## In2Cu3O6 (C2/m, No. 12)
DFT-HSE06 results
total magnetic moment per atom: 0.00 μB/atom

## SnRhZr10Sb4 (I422, No. 97)
DFT-r2SCAN results
G-modulus: 51 GPa
Young modulus: 135 GPa

## Zn5Pt4Co (P4/m, No. 83)
DFT-r2SCAN results
remark: the magnetic order is undecided
largest local moment: 1.36 μB
μ_0M_s: 0.00 T
magnitude of the spin polarization at the Fermi level: 0.00 %
ferromagnetic stabilization energy relative to the lowest competing magnetic order: -0.8 meV per magnetic atom

## Cs4OCNCl3 (I4mm, No. 107)
DFT-r2SCAN results
formation enthalpy: -1.75 eV per atom

## RuY2O6 (P-3m1, No. 164)
DFT-r2SCAN results
atomic volume: 11.8 Å3/atom

## NbNi3O6 (P21/c, No. 14)
r²SCAN+U results
largest local moment: 1.66 μB
μ_0M_s: 0.00 T
ferromagnetic stabilization energy relative to the lowest competing magnetic order: -40 meV per magnetic atom

## Nb2SeS2 (P21/m, No. 11)
optB88-vdW results
formation enthalpy: -1.11 eV per atom

## Al2SrSi2 (P-3m1, No. 164)
DFT-r2SCAN results
incompressibility: 64 GPa
lab value: bulk modulus = 64 GPa (alpha, trigonal CaAl2Si2-type, powder, 300 K, high-pressure synchrotron XRPD)

## ZrPt2Se4 (I41/a, No. 88)
r²SCAN+rVV10 results
theoretical density: 9.17 g/cm³
ΔE vs. competing phases: 86 meV atom⁻¹
cohesive energy: 4.96 eV per atom

## ZrSeF2 (P4/nmm, No. 129)
r²SCAN+rVV10 results
atomic volume: 15.8 Å3/atom

## Y2Te2S (Pbcn, No. 60)
r²SCAN+rVV10 results
formation enthalpy: -1.87 eV per atom

## Al3Mn (110) (I4/mmm, No. 139)
DFT-r2SCAN results
surface energy γ: 1.18 J/m2

## Co2AgO4 (P2/c, No. 13)
DFT-HSE06 results
formation enthalpy: -0.91 eV per atom

## ScWO3 (R-3)
r²SCAN+U results
G-modulus: 57 GPa
Young modulus: 156 GPa

## PtIn2Te5 (R-3m)
r²SCAN+rVV10 results
formation enthalpy: -0.39 eV per atom

## Mn4TiSc (R3m, No. 160)
DFT-r2SCAN results
remark: the magnetic order is undecided
total magnetic moment per atom: 0.62 μB/atom